* layered hexagonal (held flat) GaN with Sc on 16.7% of the cation sites, clamped to the wurtzite phase's (0001) plane at +3% biaxial strain, one quasi-random Ga40Sc8N48 cell: r2SCAN (remark: not checked against measurements) cell length a 3.339 angstrom, cell parameter c 4.726 angstrom
* h-BN-like Al$_{0.75}$Sc$_{0.25}$N with 2.08% Gd substitution on the cation sublattice, layers constrained to be planar, zero pressure, one Al$_{35}$Sc$_{12}$GdN$_{48}$ SQS: r²SCAN+rVV10 (remark: not checked against measurements) cell length a 3.411 angstrom, cell parameter c 4.274 angstrom
* polar orthorhombic (Pca21) ZrO$_2$ with Te on 12.5% of the cation sites, zero pressure, one Zr$_{28}$Te$_4$O$_{64}$ SQS: HSE06 (remark: not checked against measurements) cell length a 5.323 angstrom, unit-cell parameter b 5.089 angstrom, cell parameter c 5.098 angstrom
* wurtzite Zn0.67Mg0.33O with S on 2.08% of the anion sites, stress-free, one quasi-random Zn32Mg16O47S cell: r2SCAN (remark: not checked against measurements) cell length a 3.259 angstrom, cell parameter c 5.193 angstrom
* Ni2ZrSn in Fm-3m: r2SCAN cell length a 6.264 angstrom [experiment: a = 6.276 Å (diffraction)]
* LaPt$_2$Si$_2$ in P4/nmm: r2SCAN cell length a 4.303 angstrom, cell parameter along the c axis 9.879 angstrom [experiment: a = 4.291, c = 9.836 Å (polycrystal, 295 K, powder X-ray diffraction)]
* Zr$_2$PdH$_2$ in I4/mmm: r2SCAN cell length a 3.220 angstrom, cell parameter along the c axis 12.465 angstrom
* α-ThSi2-type lanthanum disilicide: r2SCAN cell length a 4.376 angstrom, cell parameter along the c axis 13.696 angstrom [experiment: a = 4.305, c = 13.84 Å]
* Zr$_5$Sb$_3$Se in P6$_3$/mcm: r2SCAN cell length a 8.560 angstrom, cell parameter along the c axis 6.114 angstrom
* wurtzite AlN with Cr on 50% of the cation sites, stress-free, one quasi-random Al24Cr24N48 cell: r2SCAN (remark: not checked against measurements; an electronic state is unsure) cell length a 3.247 angstrom, cell parameter c 4.706 angstrom
* polar orthorhombic (Pca21) ZrO$_2$ with Ce on 6.25% of the cation sites, (111) epitaxial film, -3% biaxial strain, alloy modeled by one Zr$_{30}$Ce$_2$O$_{64}$ SQS: r²SCAN+rVV10 (remark: not checked against measurements) cell length a 5.213 angstrom, unit-cell parameter b 5.043 angstrom, cell parameter c 5.074 angstrom
* perovskite-type LaYbO$_3$, Pnma (No. 62), unstressed, pseudo-cubic axes ordered a ≤ b ≤ c: PBEsol a-axis length 4.152 angstrom, b lattice parameter 4.152 angstrom, unit-cell edge length c 4.159 angstrom, V$_f$.u. 71.67 Å³
* Lu$_3$Ir$_3$Ga$_8$ in Immm, lattice constants ordered as a < b < c: r2SCAN cell length a 4.125 angstrom, b-axis lattice constant 9.696 angstrom, cell parameter along the c axis 12.196 angstrom
* polar orthorhombic (Pca21) ZrO$_2$ with Sb on 18.8% of the cation sites and compensating vacancies on 4.69% of the O sites, zero pressure, one Zr$_{26}$Sb$_6$O$_{61}$ SQS: r²SCAN+rVV10 (remark: not checked against measurements) cell length a 5.347 angstrom, unit-cell parameter b 5.101 angstrom, cell parameter c 5.137 angstrom
* rutile-structured TiO$_2$ with Sc-for-Ti and F-for-O substitutions (2 and 2, respectively, per 8-f.u. supercell), lowest in energy of the arrangements tried, relaxed to σ$_{ij}$ = 0, P1 space group, indexed on the ideal rutile cell with a ≤ b: r²SCAN+rVV10 (remark: not checked against measurements) a-axis length 4.639 angstrom, b lattice parameter 4.642 angstrom, unit-cell edge length c 3.027 angstrom, V$_f$.u. 32.60 Å³, maximum lattice angle deviation from 90° 0.3 degrees
* B1-phase AlN with Ca occupying 8.33% and Ta occupying 4.17% of cation sites, zero pressure, one Al$_{42}$Ca$_4$Ta$_2$N$_{48}$ SQS: r²SCAN+rVV10 (remark: not checked against measurements) cell length a 4.139 angstrom
* B3-type AlN with cation-site occupancies of 4.17% Ca and 2.08% Ta, zero pressure, one Al$_{45}$Ca$_2$TaN$_{48}$ SQS: r2SCAN (remark: not checked against measurements) cell length a 4.416 angstrom
* anatase TiO2 with 2 Al for Ti and 1 O vacancy in 8 formula units, lowest arrangement found, (001) film at +2% biaxial strain, space group P-1, the ideal anatase cell's axes a ≤ b: LDA (remark: not checked against measurements) a-axis length 3.460 angstrom, b lattice parameter 3.649 angstrom, unit-cell edge length c 10.095 angstrom, V$_f$.u. 31.12 Å³, maximum lattice angle deviation from 90° 12.0 degrees
* wurtzite GaN with Yb on 16.7% of the cation sites, stress-free, one quasi-random Ga40Yb8N48 cell: LDA (remark: not checked against measurements) cell length a 3.244 angstrom, cell parameter c 5.192 angstrom
* perovskite-type SrSnO$_3$, film orientation (110), biaxial strain +2%, space group Pnma (No. 62), pseudocubic frame with a ≤ b: r²SCAN+rVV10 (remark: not checked against measurements) a-axis length 4.044 angstrom, b lattice parameter 4.044 angstrom, unit-cell edge length c 4.118 angstrom, V$_f$.u. 67.29 Å³, mean metal–anion–metal bridging angle between octahedra 157.8 degrees, maximum lattice angle deviation from 90° 2.1 degrees
* rock-salt Al$_{0.67}$Sc$_{0.33}$N doped with 8.33 at.% Ga (cation basis), zero pressure, one Al$_{28}$Sc$_{16}$Ga$_4$N$_{48}$ SQS: r²SCAN+rVV10 cell length a 4.226 angstrom
* polar orthorhombic (Pca21) HfO$_2$ with Ce on 6.25% of the cation sites, (111) epitaxial film, +2% biaxial strain, alloy modeled by one Hf$_{30}$Ce$_2$O$_{64}$ SQS: r²SCAN+rVV10 (remark: not checked against measurements) cell length a 5.298 angstrom, unit-cell parameter b 5.092 angstrom, cell parameter c 5.108 angstrom
* polar orthorhombic (Pca21) Hf$_{0.5}$Zr$_{0.5}$O$_2$ with Ce on 6.25% of the cation sites, zero pressure, one Hf$_{15}$Zr$_{15}$Ce$_2$O$_{64}$ SQS: HSE06 (remark: not checked against measurements) cell length a 5.276 angstrom, unit-cell parameter b 5.071 angstrom, cell parameter c 5.098 angstrom
* anatase TiO$_2$ co-doped with 1 Y on Ti and 1 F on O sites per 8 formula units, lowest-energy configuration found, zero stress, space group P1, axes of the ideal anatase cell with a ≤ b: PBEsol (remark: not checked against measurements; functionals give different space groups) a-axis length 3.776 angstrom, b lattice parameter 3.816 angstrom, unit-cell edge length c 10.023 angstrom, V$_f$.u. 36.10 Å³, maximum lattice angle deviation from 90° 0.5 degrees